{"compound": "BiTiO3", "space_group": "Pm-3m, cubic", "system": "under 6 GPa pressure", "method": "PET-MAD-S 1.6 (machine-learned potential)", "mean atomic volume [Å3/atom]": 11.7}
{"compound": "hexagonal molybdenum phosphide", "system": "(0001) in-plane biaxial strain of -0.8%", "method": "DFT (r2SCAN)", "mean atomic volume [Å3/atom]": 14.3, "observed": "unstrained MoP (P-6m2): volume = 14.35 Å³/atom (diffraction)"}
{"compound": "α-V2O5", "space_group": "Pmmn", "method": "MACE-MPA-0+D3(BJ) (machine-learned potential)", "mean atomic volume [Å3/atom]": 13.1, "observed": "volume = 12.80 Å³/atom (292 K, diffraction)"}
{"compound": "BST50", "space_group": "Amm2, orthorhombic", "method": "PET-MAD-S 1.6 (machine-learned potential)", "mean atomic volume [Å3/atom]": 12.5}
{"compound": "Sn2CO2", "space_group": "I-4m2, tetragonal", "method": "DFT-PBEsol", "mean atomic volume [Å3/atom]": 14.2}
{"compound": "Sb2PAsS6", "space_group": "Cm, monoclinic", "method": "PBE+D3(BJ)", "mean atomic volume [Å3/atom]": 24.3}
{"compound": "CuPt-ordered Ga2AsSb", "space_group": "R3m", "method": "PET-MAD-S 1.6 (machine-learned potential)", "mean atomic volume [Å3/atom]": 25.8}
{"compound": "Cd2Zn2S3Te", "space_group": "P3m1", "method": "PBE+D3", "mean atomic volume [Å3/atom]": 24.5}
{"compound": "rutile germania", "space_group": "P42/mnm, tetragonal", "system": "(001) in-plane biaxial strain of -1.5%", "method": "PET-OMAD-S (machine-learned potential)", "mean atomic volume [Å3/atom]": 9.2, "observed": "unstrained GeO2 (P42/mnm): volume = 9.26 Å³/atom (diffraction)"}
{"compound": "WMoN2", "space_group": "P3m1, trigonal", "system": "uniaxial strain ε = +2.25% along [0001]", "method": "DFT-PBEsol", "mean atomic volume [Å3/atom]": 11.6}
{"compound": "platinum diselenide", "space_group": "Pa-3, cubic", "method": "GFN1-xTB (tight binding)", "mean atomic volume [Å3/atom]": 20.1, "observed": "PtSe2 (P-3m1): volume = 20.18 Å³/atom (diffraction)"}
{"compound": "tantala", "space_group": "Pmmn, orthorhombic", "system": "(100) in-plane biaxial strain of +1%", "method": "PET-OMat-S (machine-learned potential)", "mean atomic volume [Å3/atom]": 14.3, "observed": "unstrained Ta2O5 (Pmmm): volume = 12.73 Å³/atom (diffraction)"}
{"compound": "Co2AgAl3", "space_group": "Cm, monoclinic", "system": "under 1.5 GPa pressure", "method": "SevenNet-0 (machine-learned potential)", "mean atomic volume [Å3/atom]": 13.5}
{"compound": "AlB2-type zirconium diboride", "space_group": "P6/mmm, hexagonal", "method": "PET-MAD-S 1.6 (machine-learned potential)", "mean atomic volume [Å3/atom]": 10.3, "observed": "volume = 10.18 Å³/atom (diffraction)"}
{"compound": "PdNi", "space_group": "R-3m, rhombohedral", "method": "DFT (LDA)", "mean atomic volume [Å3/atom]": 12.4}
{"compound": "Y3Sc2GaN6", "space_group": "P3m1", "system": "-0.8% biaxial strain in the (11-20) plane", "method": "MACE-MPA-0 (machine-learned potential)", "mean atomic volume [Å3/atom]": 12.7}